First-principles data

We ran r²SCAN+DMFT on the frontier bands at 600 K on Ba₃ZrMo₂O₉ (barium zirconium molybdenum oxide) (C2, #5) (bands: r2scan, kelvin: 600) and found that its z component of the instantaneous local moment in frontier-band DMFT is 1.63 Bohr magnetons.

We ran r²SCAN+rVV10 on Bi₂Cu₂O₅ (bismuth copper oxide) (P4₂/m, #84) and found that its total magnetic moment per atom is 0.0 μB per atom.

We ran r²SCAN+U+rVV10 on orthorhombic copper germanate and found that its total magnetic moment per atom is 0.0 μB per atom.

When Cs₃SmSb₂ (cesium samarium antimonide) (P-43m, #215) is calculated with r²SCAN+rVV10, the enthalpy of formation is -0.6 eV/atom.

We ran r²SCAN+U on Mg₅VO₆ (magnesium vanadium oxide) (C2/m, #12) and found that its bulk modulus K is 170 GPa.

When ReMnGe₂ (rhenium manganese germanide) (P2₁, #4) is calculated with DFT-r2SCAN, the V/N is 15 Å³ per atom.

We ran DFT-PBEsol on HfCo₂Bi intermetallic (Fm-3m, #225) (compare: mixture) and found that its GGA-PBEsol atomic volume is 15.57 Å³ per atom, its energy of formation ΔEf (GGA-PBEsol) is -0.014 eV/atom and its maximum local magnetic moment (PBEsol) is 0.76 Bohr magnetons.

When W₂RuSi₃ (tungsten ruthenium silicide) (P3, #143) is calculated with DFT-r2SCAN, the volumetric mass density is 10.99 g/cc, the energy relative to the most stable decomposition products is 62 meV atom⁻¹, the crystal binding energy relative to isolated atoms is 6.35 eV/atom and the Fermi-level density of states is 0.44 per eV per atom.

When strontium molybdate(IV) (C2/c, #15) is calculated with DFT-r2SCAN, the volumetric mass density is 5.99 g/cc, the energy relative to the most stable decomposition products is 39 meV atom⁻¹, the crystal binding energy relative to isolated atoms is 5.79 eV/atom and the Fermi-level density of states is 0.25 per eV per atom. When SrMoO3 (cubic perovskite, Pm-3m) is measured, the density is 6.127 g/cm³ (theoretical density).

When InAl(BO3)2 (C2) is calculated with DFT-r2SCAN, the total magnetic moment per atom is 0.0 μB per atom.

We ran DFT-r2SCAN on Zr₃C (zirconium carbide) (Fddd, #70) and found that its total magnetic moment per atom is 0.0 μB per atom.

We ran r²SCAN+rVV10 on AgBiRuO4 (P-1) and found that its computed VBM–CBM gap is 0.0 eV.

When Ag7Mg7Fe3AlO3F27 (P3) is calculated with r²SCAN+U, the bulk modulus K is 94 GPa.

When Li₄O (lithium oxide) (P6/mmm, #191) is calculated with DFT-r2SCAN, the enthalpy of formation is -0.9 eV/atom.

We ran r²SCAN+rVV10 on Zr₂As₂Te (P2₁/m, #11) and found that its total magnetic moment per atom is 0.0 μB per atom.

When Ru₂FeAl intermetallic (P4/mmm, #123) is calculated with DFT-r2SCAN, the total magnetic moment per atom is 0.0 μB per atom.

We ran r²SCAN+rVV10 on KPbP (potassium lead phosphide) (R3m, #160) (without spin polarization) and found that its enthalpy of formation is -0.4 eV/atom.

When MnO (P63/mmc) is calculated with r²SCAN+U, the shear modulus of elasticity is 48 GPa and the elastic modulus (E) is 132 GPa. When MnO (Fm-3m) is measured, the Young's modulus is 176 GPa (polycrystal, 298 K). When MnO (rock salt, Fm-3m) is measured, the shear modulus is 68.9 GPa (303 K, Hill average of single-crystal constants, resonance).

When BiAl₃Te₆ (bismuth aluminum telluride) (P-31c, #163) is calculated with r²SCAN+rVV10, the total magnetic moment per atom is 0.0 μB per atom.

We ran r²SCAN+rVV10 on TiAuZnSb (Cm) (remark: the magnetic order is undecided) and found that its maximum local moment m_max is 0.25 Bohr magnetons, its net magnetization is 0.00 T, its magnitude of the spin polarization at the Fermi level is 0.00 % and its energy of the lowest non-ferromagnetic order relative to the ferromagnetic state is -0.2 meV per magnetic atom.

We ran DFT-r2SCAN on NaCrSe₂ (sodium chromium selenide) (R-3m, #166) and found that its volumetric mass density is 4.65 g/cc and its energy relative to the most stable decomposition products is -97 meV atom⁻¹.

When BaLaNbO₅ (barium lanthanum niobium oxide) (P2₁2₁2₁, #19) is calculated with DFT-r2SCAN, the enthalpy of formation is -3.3 eV/atom.

When Si₈B₁₂P (C2/m, #12) (without spin polarization) is calculated with DFT-r2SCAN, the V/N is 12 Å³ per atom.

We ran r²SCAN+rVV10 on Zr2S5 (P21/m) and found that its enthalpy of formation is -1.6 eV/atom.

We ran DFT-r2SCAN on chromium disilicide (I4/mmm, #139) and found that its V/N is 12 Å³ per atom. In the lab, CrSi2 (P6422) shows a volume of 12.02 Å³/atom (diffraction).

We ran DFT-r2SCAN on LiCo₂Ga intermetallic (Fm-3m, #225) (without spin polarization) and found that its enthalpy of formation is 0.1 eV/atom.

When NiSi₂O₅ (P1, #1) is calculated with r²SCAN+U, the enthalpy of formation is -2.5 eV/atom.

When Al₆WO₁₂ (aluminum tungsten oxide) (P-1, #2) is calculated with DFT-HSE06, the HSE06 Young's modulus is 351 GPa, the elastic shear modulus μ at the HSE06 level is 141 GPa and the B is 227 GPa.

When molybdenum monocarbide (I4₁md, #109) is calculated with DFT-r2SCAN, the computed VBM–CBM gap is 0.0 eV. Experimentally, MoC (phase not stated) has a band gap of 0 eV (a metal, no gap).

When MnNb₃Se₈ (manganese niobium selenide) (P-3m1, #164) is calculated with r²SCAN+rVV10 (remark: the magnetic order is undecided), the maximum local moment m_max is 3.76 Bohr magnetons, the net magnetization is 0.00 T, the magnitude of the spin polarization at the Fermi level is 0.00 % and the energy of the lowest non-ferromagnetic order relative to the ferromagnetic state is -2.3 meV per magnetic atom.

When Ge3C3Sb2 (P-3m1) is calculated with r²SCAN+rVV10, the V/N is 22 Å³ per atom.

We ran DFT-r2SCAN on the (02-21) surface of ZrCo3 (R-3m) and found that its surface energy σ is 2.3 J m⁻².